Simulation summary

compound & space group & case & functional & remark & result & expt. \\
\hline
MgCd2HgTe4 & Amm2 & - & PET-OMat-S+D3(BJ) (machine-learned potential) & - & lowest optical phonon at the zone centre (negative if imaginary) 10.94 cm⁻¹; mean lattice thermal conductivity at 300 K 1.349 W/(m K); mean lattice thermal conductivity at 300 K with a single isotope of each element 1.357 W/(m K) & - \\
CO2 & R-3c, no. 167 & at 3 GPa & rVV10 & - & volume 11.8 Å³/atom & CO2 (Pa-3) at ambient pressure: volume = 14.82 Å³/atom (150 K, diffraction) \\
Al4InP3Sb2 & Cm, no. 8 & - & DFT (r2SCAN) & - & static dielectric constant 11.3 & - \\
Sb2Sn2Te5 & Cm, no. 8 & - & MACE-MPA-0 (machine-learned potential) & - & formation energy -0.19 eV/atom & - \\
InSeZr & P4/nmm, no. 129 & - & DFT (r2SCAN) & - & lowest optical phonon at the zone centre (negative if imaginary) 45.51 cm⁻¹ & - \\
Po3TeSe8 & P2/m & - & HSE06+D3(BJ) & doubtful: it includes the strain energy of another functional's geometry & energy of mixing from TeSe2 and PoSe2 in the R-3m structure 2.428 meV/atom & - \\
As2BiH3Sr3Zn3 & R3, no. 146 & - & PET-OMAD-S (machine-learned potential) & - & volume 19.3 Å³/atom & - \\
AuCa3N & Pm-3m, no. 221 & - & DFT (PBEsol) & - & formation energy -0.80 eV/atom & - \\
RhSSc & F-43m, no. 216 & - & DFT (PBEsol) & - & lowest optical phonon at the zone centre (negative if imaginary) 191.8 cm⁻¹ & - \\
Ag5ScSi & P4/mmm, no. 123 & - & MACE-MPA-0 (machine-learned potential) & - & lowest optical phonon at the zone centre (negative if imaginary) 69.09 cm⁻¹ & - \\
SrAu2Si2 & I4/mmm & - & r2SCAN+SOC & - & density of states within about 0.2 eV of the Fermi level 0.298 states/eV per atom & - \\
HfSe2 & R-3m, no. 166 & +3% biaxial strain in the (0001) plane & SCAN+rVV10 & - & calculated smallest direct gap 1.629 eV & unstrained HfSe2 (1T, P-3m1): smallest direct gap = 2.02 eV (reflectivity) \\
Ag2CuSn & P4/mmm, no. 123 & - & DFT (PBEsol) & - & elastic Debye temperature 225.8 K & - \\
Mo3Ti & Fm-3m, no. 225 & - & hybrid DFT (HSE06) & - & calculated band gap 0.00 eV & - \\
ε-Mn4N & - & +0.5% uniaxial strain along [001] & DFT (r2SCAN) & - & density of states within about 0.2 eV of the Fermi level 0.847 states/eV per atom; spin polarisation near the Fermi level -63.80 %; largest spin moment on one atom 3.968 μB; energy relative to the unstrained cell 0.102 meV/atom; uniaxial stress, positive in tension 0.518 GPa & unstrained Mn4N (ε, Pm-3m): ordered moment = 3.53 μB (for Mn, 300 K, corner site Mn I (0,0,0), neutron diffraction) \\
AgAu2Cu9 & P-3m1, no. 164 & - & DFT (PBEsol) & - & volume 12.8 Å³/atom & - \\
LaMgNi2 & R-3m, no. 166 & - & DFT (r2SCAN) & - & volume 19.6 Å³/atom & - \\
BiCs2Li2Rb2Sb & Pm, no. 6 & - & DFT (PBEsol) & doubtful & hole mass (harmonic mean over directions) 1.738 m_e & - \\
AgAsO3 & C2/m, no. 12 & - & DFT (r2SCAN) & - & volume 12.2 Å³/atom & AgAsO3 (Pca21): volume = 13.57 Å³/atom (diffraction) \\
wurtzite MgSe & - & - & DFT (PBEsol) & - & mean lattice thermal conductivity at 300 K 16.08 W/(m K); lattice thermal conductivity across the c axis at 300 K 14.98 W/(m K); lattice thermal conductivity along the c axis at 300 K 18.27 W/(m K); mean lattice thermal conductivity at 300 K with a single isotope of each element 17.14 W/(m K) & - \\
AlBGa2Sb4 & I-42m, no. 121 & - & PBEsol+D3 & - & calculated smallest direct gap 0.874 eV & - \\
AuBaGe3 & I4mm, no. 107 & - & DFT (r2SCAN) & - & resistivity from phonons at 300 K (in the basal plane) 15.12 μΩ cm; resistivity from phonons at 300 K (along c) 77.08 μΩ cm; electron-phonon coupling constant λ 0.405; electrons' mean free path at 300 K 10.09 nm & - \\
Ge2S2SeTe & P3m1, no. 156 & - & r2SCAN+rVV10 & without LO-TO splitting & highest zone-center phonon 369 cm-1 & - \\
CaCl6Zr & Fm-3m, no. 225 & - & DFT (PBEsol) & without LO-TO splitting & highest zone-center phonon 352 cm-1 & - \\